DFT results

GeMgN4Sc2 (No. 121)
functional: r2SCAN+D3(BJ)
lowest optical phonon frequency at Γ (imaginary shown as negative): 235.8 1/cm
average ε_∞: 5.498
directionally averaged long-wavelength refractive index: 2.345
n_e − n_o: 0.029

BaCrF6 (No. 166), (0001)-plane biaxial strain: -0.5%
functional: PBEsol
remark: without LO-TO splitting
highest-frequency Γ mode without LO–TO splitting: 607 1/cm

ordered In0.375Ga0.625Sb (No. 160)
functional: PET-OMAD-S (machine-learned potential)
C44: 19.80 GPa
VRH Poisson's ratio: 0.276
empirically estimated Vickers hardness: 3.439 GPa
longitudinal wave speed c_L in a polycrystal: 3.619 km s⁻¹
aggregate shear-wave velocity V_S: 2.013 km s⁻¹
Debye temperature from elastic constants: 212.9 K

ordered Al0.25In0.75Se (No. 221)
functional: HSE06
V/N: 23.9 Å3/atom

Sr2BiI (R-3m)
functional: HSE06
lattice parameter a: 4.922 angstrom
lattice parameter c: 23.74 angstrom
crystal density: 5.113 g cm⁻³
average nearest-neighbor distance: 3.386 angstrom
average bond length from I to its 6 closest atoms: 3.641 angstrom

Hf2SSe5Sn (No. 156)
functional: r²SCAN
remark: doubtful: it includes the strain energy of another functional's geometry
formation enthalpy: -1.22 eV atom⁻¹

titanium(IV) oxide (No. 33), +2% strain along [010], no Poisson relaxation
functional: HSE06
theoretical E_gap: 4.85 eV
lab value: unstrained TiO2 (phase not stated): band gap 3.0 eV (298 K)

Al3As2BP2 (No. 25)
functional: GW (G0W0 from r2SCAN)
theoretical E_gap: 1.57 eV

CoTaTi (No. 46)
functional: PBEsol
electronic DOS in a window of about ±0.4 eV centered on the Fermi energy: 1.193 states/eV per atom
maximum zone-centre vibrational frequency of the computational cell: 298.6 1/cm
E_mix (ref. Ta2Co and Ti2Co, both I4/mcm): 14.16 meV per atom

RuTa2Zr2 (No. 139)
functional: r2SCAN-L
remark: doubtful: it includes the strain energy of another functional's geometry
formation enthalpy: -0.10 eV atom⁻¹

wurtzite GaN (P63mc), -1.2% uniaxial strain along [11-20]
functional: r²SCAN
energy difference ΔE with respect to the unstrained lattice: 1.586 meV per atom
applied uniaxial stress (σ > 0 for tension): -3.683 GPa

Ag5Sr (No. 216), under 1.5 GPa
functional: HSE06
V/N: 21.0 Å3/atom
lab value: Ag5Sr (P6/mmm) at ambient pressure: volume 21.47 Å³/atom (diffraction)

TiRhNi2 (P4/mmm)
functional: PBEsol
electronic DOS in a window of about ±0.4 eV centered on the Fermi energy: 0.809 states/eV per atom
DOS spin polarization near E_F: -9.97 %
maximum zone-centre vibrational frequency of the computational cell: 283.1 1/cm
maximum local spin moment: 0.150 Bohr magnetons

SeS (P1), +3% biaxial strain in the (010) plane, other dimensions held
functional: HSE06+D3
remark: without LO-TO splitting
highest-frequency Γ mode without LO–TO splitting: 463 1/cm

ordered Cs0.5Li0.5I (No. 129), uniaxial strain ∥ [001]: -1.5%
functional: GAM
energy difference ΔE with respect to the unstrained lattice: 0.850 meV per atom
applied uniaxial stress (σ > 0 for tension): -0.323 GPa

HfZr4TiSn2 (C2/m)
functional: PET-OMat-S (machine-learned potential)
V/N: 21.6 Å3/atom

K2Se4TlV (No. 121)
functional: AM05
electron effective mass m*: 1.18 m_e

HgMg6Se3Te4 (No. 160)
functional: r²SCAN
crystal density: 4.218 g cm⁻³
average nearest-neighbor distance: 2.680 angstrom
lattice parameter a: 4.429 angstrom
lattice parameter c: 76.03 angstrom
average of the 4 shortest interatomic distances from the Mg site: 2.710 angstrom

zinc blende cadmium(II) telluride (No. 216), (111)-plane biaxial strain: +2%
functional: WC
energy difference ΔE with respect to the unstrained lattice: 5.781 meV per atom
mean in-plane stress σ_∥ (positive = tensile): 1.418 GPa

CGSe (No. 156)
functional: LDA
remark: doubtful
avg. Fermi velocity v_F: 2.743 10⁵ m/s

Br2IK (No. 194)
functional: r²SCAN
crystal density: 2.771 g cm⁻³
average nearest-neighbor distance: 2.877 angstrom
lattice parameter a: 5.238 angstrom
lattice parameter c: 16.44 angstrom
average of the 6 shortest interatomic distances from the K site: 3.325 angstrom

Au2SeSnTe3Zn (No. 8)
functional: r²SCAN
remark: without LO-TO splitting
highest-frequency Γ mode without LO–TO splitting: 191 1/cm

Al2MgSe4 (No. 82)
functional: HSE06
electron effective mass m*: 0.24 m_e

dicalcium cuprate (No. 71), uniaxial strain ∥ [100]: -2%
functional: PET-OMat-S (machine-learned potential)
lowest optical phonon frequency at Γ (imaginary shown as negative): 155.9 1/cm

CoCuPt (No. 44)
functional: EAM (force field)
arithmetic mean of the Voigt and Reuss shear moduli: 51.66 GPa
isotropic Young's modulus in the Voigt–Reuss–Hill (VRH) scheme: 141.9 GPa
VRH Poisson's ratio: 0.373
longitudinal wave speed c_L in a polycrystal: 4.199 km s⁻¹
aggregate shear-wave velocity V_S: 1.889 km s⁻¹
Debye temperature from elastic constants: 276.0 K

Cs3FH2 (No. 71), ε_biax = +1.5% in the (001) plane, all other strains zero
functional: PBEsol+D3(BJ)
energy difference ΔE with respect to the unstrained lattice: 1.505 meV per atom
mean in-plane stress σ_∥ (positive = tensile): 0.570 GPa

Ni5Pt (No. 123)
functional: PBEsol+DMFT
maximum PM-phase persistent d-shell moment: 0.378 Bohr magnetons
max. instantaneous d moment: 1.054 Bohr magnetons
mass enhancement m*/m: 2.292

Br5InK2 (No. 5)
functional: LDA
hole eff. mass (directional harmonic avg.): 3.009 m_e

GaGeTaZn (No. 119)
functional: PBEsol
V/N: 15.3 Å3/atom

Co2GeMn (No. 225)
functional: AM05
V/N: 11.3 Å3/atom

ScAgTe2 (P-3m1)
functional: LDA
formation enthalpy: -0.79 eV atom⁻¹

N3OTi4 (No. 65), in the Zr4N3O lattice
functional: LDA
electronic DOS in a window of about ±0.2 eV centered on the Fermi energy: 0.483 states/eV per atom